First-principles data

The (110) surface of WPt2Ni2 (C2/m) (9.5 Å film) was studied in r2SCAN+rVV10, where its electronic density of states near the Fermi level (within about 0.2 eV) equals 0.803 states/eV per atom.
The (100) facet of orthorhombic Ta3Pd (Cmmm, orthorhombic) (slab thickness = 5.2 Å) was studied in EAM (force field), where its surface formation energy equals 2.14 J/m².
The (10-11) facet of trigonal SrMn2F6 (P-31m, trigonal) (slab thickness = 3.5 Å) was studied in DFT-HSE06, where its VBM depth below vacuum equals 6.52 eV.
B2 YbZn (Pm-3m) was studied in r2SCAN+D3(BJ), where its electronic density of states near the Fermi level (within about 0.4 eV) equals 3.865 states/eV per atom.
As measured, Ni0.75Pd0.25 (alloy, Fm-3m) has a saturation moment per atom of 0.59 μB. Within mBEEF, tetragonal PdNi3 (P4/mmm, tetragonal) is found to have a net magnetization of 0.63 μB per atom.
A neutral vacant silver site in cubic NaAg3S2 (Fd-3m, cubic) (supercell size: 24 atoms) was studied in DFT-r2SCAN, where its maximum host-atom displacement Δr_max equals 0.974 angstrom.
A neutral vacant fluorine site in monoclinic CsClF2 (C2/m, monoclinic) (supercell size: 32 atoms) was studied in PBE0, where its calculated energy separation between the highest filled and lowest empty states equals 4.128 eV, its total magnetic moment per cell equals 1 Bohr magnetons and its maximum local spin moment equals 0.473 Bohr magnetons.
Within DFT (LDA), the (11-20) surface of IrCu3 (R-3m) (5.2 Å film) (remark: doubtful: it includes the strain energy of another functional's geometry) is found to have a surface formation energy of 2.88 J/m².